Computed values

DFT (LDA) gives a sheet of Bi2Te2S (R-3m) (1 layer) an ionization energy of 5.58 eV. CHGNet 0.3.0+D3(BJ) (machine-learned potential) gives a free-standing 2D crystal of MoSSe (P-3m1, trigonal) (2 layers) a cleavage energy of 0.50 J/m2. DFT (LDA) predicts that a free-standing 2D crystal of GeO3Ti (R-3, rhombohedral) (2 layers) has a cleavage energy of 0.21 J/m2. DFT-PBEsol gives a Cd dopant on an Al site (Cd_{Al}) (site 1 of 2) in Al2In2N5Sc (R3m, rhombohedral) (16.7% Cd) (remark: doubtful: the moment doesn't fit the electron count, so bands are partly filled on this k-mesh) a net spin moment of the cell of 0.607 μB and a largest spin moment on one atom of 0.091 μB. r2SCAN+rVV10 gives a free-standing 2D crystal of BN (P-6m2, hexagonal) (1 layer) a cleavage energy of 0.35 J/m2. DFT-PBEsol gives a neutral S-on-Zr antisite defect (S_{Zr}) in a sheet of S2Zr (under -0.75% of biaxial strain in its plane, 36-atom cell) a height between the outermost atoms of 2.981 Å, a mean outward shift of the defect site's first shell of neighbours of -0.088 Å and a largest shift of a host atom of 0.190 Å. DFT-PBE predicts that rutile-type O2W(001) (4.1 Å film) has a work function of 3.27 eV. Experiment gives O2W (P21/c) a work function of 4.95 eV. PBE+D3(BJ) predicts that a free-standing 2D crystal of S3Sb2 (C2/m, monoclinic) (1 layer) has an energy of formation of -0.30 eV/atom. DFT-PBE gives θ-NTa(11-20) (P-6m2, hexagonal) (8.8 Å film) a density of states within about 0.2 eV of the Fermi level of 0.510 states/eV per atom. DFT-PBE predicts that Ge2SiSn(100) (C2/m, monoclinic) (6.8 Å film, hydrogen-capped) has a theoretical smallest direct gap of 0.183 eV. DFT-PBEsol predicts that AlAsGaInSb2 (Pm, monoclinic) has a theoretical gap between filled and empty levels of 0.000 eV. DFT-PBEsol predicts that GaInSb2(010) (Cm, monoclinic) (5.7 Å film) has a density of states within about 0.2 eV of the Fermi level of 0.387 states/eV per atom. DFT-PBEsol predicts that Ga3Ta2(100) (P4/m, tetragonal) (15.8 Å film) has a mean distance to the nearest neighbour of 2.656 Å, a distance between the film's outermost nuclei of 14.88 Å and a shortest distance between two atoms of 2.603 Å. TPSS gives Li2MoO4V (P-1, triclinic) a density of states within about 0.4 eV of the Fermi level of 0.405 states/eV per atom. DFT (r2SCAN) gives P substituting for C (site 1 of 4) in GeSi4C4Sn (P3m1) (1 in 12) a density of states within about 0.4 eV of the Fermi level of 0.160 states/eV per atom. rev-vdW-DF2 gives α-GeSe (Pnma, orthorhombic) a volume of 23.5 Å³/atom. When it is measured, the volume is 22.57 Å³/atom (diffraction). revPBE gives CoOPtSe (R3m, rhombohedral) a mean Fermi velocity of 2.994 10⁵ m/s. LAK predicts that the (010) surface of SnGeO4 (Cmmm) (6.6 Å film) has a theoretical smallest direct gap of 1.985 eV. HSE03 predicts that the (100) surface plane of rutile (O2Ti) (9.2 Å film) has a theoretical band gap of 3.78 eV. Experiment gives bulk O2Ti (rutile, P42/mnm) a band gap of 3.0 eV (bulk). DFT-PBE predicts that the (001) surface of MnP-type NiSi (Pnma) (8.4 Å film) has a mean distance to the nearest neighbour of 2.283 Å, a distance between the film's outermost nuclei of 7.137 Å and a shortest distance between two atoms of 2.259 Å. PBEsol+D3 predicts that the neutral Al vacancy (V_{Al}) (site 3 of 5) in Al5AsP4 (R3m, rhombohedral) (30-atom cell) (remark: doubtful: the moment doesn't fit the electron count, so bands are partly filled on this k-mesh) has a net spin moment of the cell of 1.667 μB and a largest spin moment on one atom of 0.167 μB. DFT (r2SCAN) gives a Zr dopant on a Hf site (Zr_{Hf}) in HfO4Sn (I41/amd, tetragonal) (1 in 4) a theoretical widest gap near the Fermi level of 2.956 eV and a theoretical gap between filled and empty levels of 2.956 eV. DFT (LDA) predicts that SiTi(100) (Cmmm, orthorhombic) (9.1 Å film) has a work function of 4.12 eV. PET-MAD-S 1.6 (machine-learned potential) gives beta-Ge3N4(0001) (7.7 Å film) a surface energy of 2.27 J/m2.